Computed values

Calculations on NbTiGe4 in F222 (at 5 GPa) with SCAN yield a mean density of states in a window of roughly ±0.2 eV centred on E_F of 0.300 states/eV per atom.
With PW91, we obtain for ordered Si0.5Ge0.5 in Pm (-1.6% uniaxial strain along [010]) (remark: doubtful: the gap is so narrow that the bands may be inverted) an electron effective mass m* of 0.39 m0.
Calculations on Ir3CoHf4Sb4 in P-43m with LDA yield a computed electronic band gap of 1.2 eV.
With r2SCAN0, we obtain for ZnLa2TiO6 in R-3 a computed lowest direct bandgap of 5.838 eV. Measurements on ZnLa2TiO6 (P21/c) find a band gap of 3.9 eV (powder, diffuse reflectance).
With PBEsol, we obtain for ordered Ta0.25Nb0.75As0.5P0.5 in Cm a volume of 16 Å³/atom.
With PBE, we obtain for a 2D sheet of Sn2GeTe6 a vacuum work function of 5.1 eV.
Calculations on SiSeBr2 in C2/m with PET-OMAD-S (machine-learned potential) (remark: doubtful: it includes the strain energy of another functional's geometry) yield a formation energy of -0.2 eV per atom.
With optB86b-vdW, we obtain for Sn3ZrS4Se4 in P3m1 (+1.2% biaxial strain in the (0001) plane) (remark: doubtful: the gap is so narrow that the bands may be inverted) a hole effective mass (harmonic mean over directions) of 0.270 m0.
Calculations on Li4AsH in I4_1/a with PBE+D3 yield a Θ_D (elastic) of 349.6 K.
Calculations on NiAs-type AlAs with PET-MAD-S 1.6 (machine-learned potential) yield a total energy per atom referenced to the wurtzite (B4) structure of 314.3 meV/atom.
With PBE+D3(BJ), we obtain for GeSSe in P-3m1 (-0.75% biaxial strain in the (0001) plane) a computed electronic band gap of 0.0 eV.
With PBEsol, we obtain for CeZn5 in P6/mmm (+2.4% biaxial strain in the (11-20) plane) a net magnetic moment μ of 0.1 μB/atom.
With revPBE, we obtain for ordered PbZr0.5Ti0.5O3 in P4/mmm a formation energy of -2.4 eV per atom.
Calculations on TaRuN2 in P-6 with PBE yield a mean density of states in a window of roughly ±0.4 eV centred on E_F of 0.617 states/eV per atom.
With r2SCAN+SOC, we obtain for Nb2Ru3HfN6 in P3m1 a mean density of states in a window of roughly ±0.4 eV centred on E_F of 0.411 states/eV per atom.
With SevenNet-l3i5 (machine-learned potential), we obtain for ZnSiN2 in P3m1 a stiffness matrix element C44 of 66.93 GPa, a polycrystalline Poisson's ratio ν (Hill average) of 0.307, a longitudinal acoustic velocity (polycrystalline average) of 7.826 km s⁻¹, a S-wave velocity of the polycrystalline material of 4.130 km s⁻¹ and a Θ_D (elastic) of 622.2 K.